First-principles data

We ran r2SCAN on Sc2Pt2Ni2ZnIn (space group P-4m2, #115) and found that its formation energy is -0.73 eV per atom.
We ran PBEsol on Ca2Cu (space group I4/mmm, #139) and found that its lowest optical phonon at the zone centre (negative if imaginary) is 106.4 cm⁻¹, its resistivity from phonons at 300 K (in the basal plane) is 14.35 μΩ cm, its resistivity from phonons at 300 K (along c) is 13.04 μΩ cm, its electron-phonon coupling constant λ is 0.263 and its electrons' mean free path at 300 K is 10.21 nm.
When NbVN2 (space group Pmm2) (3 + 3 superlattice) is calculated with AM05, the volume is 9.5 Å³ per atom.
When Ti3Cu2 (space group I4/mmm, #139) (at a pressure of 4 GPa) is calculated with PBEsol, the density of states within about 0.2 eV of the Fermi level is 1.023 states/eV per atom.
We ran r2SCAN on SrTaIr (space group P4/nmm, #129) and found that its resistivity at 300 K is 18.6 μΩ cm.
We ran r2SCAN on Li2YLuSeS3 (space group Pm, #6) and found that its volume is 20.6 Å³ per atom.
When Ba2As (space group I4/mmm, #139) is calculated with SevenNet-l3i5 (machine-learned potential), the volume is 39.1 Å³ per atom. In experiments on it, the volume is 38.07 Å³/atom (diffraction).
We ran LDA on Al4N3Sb (space group Pm, #6) and found that its formation energy is -0.96 eV per atom.